First-principles data

With r²SCAN, we obtain for body-centered cubic lithium a bulk modulus of 13 GPa. In the lab, it shows a bulk modulus of 11.8 GPa (bcc).
Calculations on tetragonal calcium carbide (CaC2) (space group I4/mmm, no. 139) (+0.8% biaxial strain in the (100) plane) with optB88-vdW yield a volume of 15.9 Å³/atom. In experiments on unstrained CaC2 (P-1), the volume is 16.32 Å³/atom (diffraction).
Calculations on antifluorite lithium oxide with mBJ yield a computed band gap of 7.50 eV. As measured, it has a band gap of 8.0 eV.
Calculations on tetragonal C2 Si1 Ti1 (space group P-4m2, no. 115) with GGA-PBE yield a bulk modulus of 186 GPa.
Calculations on delta-lithium aluminate with HSE06@PBE yield a computed band gap of 8.15 eV.
With PET-OMAD-S (machine-learned potential), we obtain for Zn3CdO4 (space group Pm-3m) a bulk modulus of 173 GPa.
Calculations on D022 vanadium trialuminide with r²SCAN yield an energy of formation of -0.34 eV/atom. Experimentally, it has a formation enthalpy of -111 kJ/mol, or -0.288 eV per atom (at 298 K, by calorimetry).
With r²SCAN, we obtain for rock-salt YSb (space group Fm-3m) a density of states within about 0.2 eV of the Fermi level of 0.110 states/eV per atom, a Drude plasma energy (mean over directions) of 2.111 eV and a resistivity times mean free path, ρλ (mean over directions) of 77.38 10⁻¹⁶ Ω m².